DFT results

Formula	Space group	System	measured	Theory	Remark	Result
CaGeF6	R-3, rhombohedral	keeping the SrGeF6 lattice	-	DFT (PBEsol)	-	computed band-gap energy 6.16 eV
MgGa2S3Se	P1, triclinic	-	-	r2SCAN meta-GGA	-	hole eff. mass (directional harmonic avg.) 0.670 m_e
Ti4ZnSiC2	P-6m2, hexagonal	-	-	r2SCAN meta-GGA	-	resistivity ρ at 300 K 27.1 μΩ cm
MgS	R3m, rhombohedral	-	MgS (rock salt, Fm-3m): static permittivity = 11	SG4	-	total (electronic + ionic) dielectric constant 6.7
BaBi2O6	P-31m, trigonal	-	-	mTASK	-	hole eff. mass (directional harmonic avg.) 2.025 m_e
Sr2Mg2ZnAg3Si4	Cm, monoclinic	-	-	DFT (PBEsol)	-	cell volume per atom 19.9 A^3/atom
TiVGe	I4/mmm, tetragonal	uniaxial [100] strain of +1%	-	HSEsol	-	computed band-gap energy 0.00 eV
ZrPdNiSn	F-43m, cubic	-	-	mBEEF	-	cell volume per atom 16.5 A^3/atom
Sc2HfTe4	Cmmm, orthorhombic	biaxially strained by +2% in the (001) plane	-	DFT (PBEsol)	-	DOS near EF (about ±0.2 eV) 0.594 states/eV per atom; strain-induced change in total energy 7.322 meV per atom; mean in-plane normal stress in the tension-positive convention 2.089 GPa
Nb3MoRu2	Cmmm, orthorhombic	biaxially strained by -1.5% in the (001) plane	-	PET-MAD-S 1.6 (machine-learned potential)	without LO-TO splitting	highest Γ-point phonon frequency 239 cm-1
BaV2As2O11	R-3m, rhombohedral	keeping the BaTa2As2O11 lattice	-	HSE06 hybrid DFT	-	mean nearest-neighbor separation 1.813 Å; average distance from the V site to its 6 nearest neighbors 1.885 Å
TiNiSb	P63mc, hexagonal	-	TiNiSb (F-43m): volume = 16.87 Å³/atom (diffraction)	PET-OMat-S (machine-learned potential)	-	cell volume per atom 16.7 A^3/atom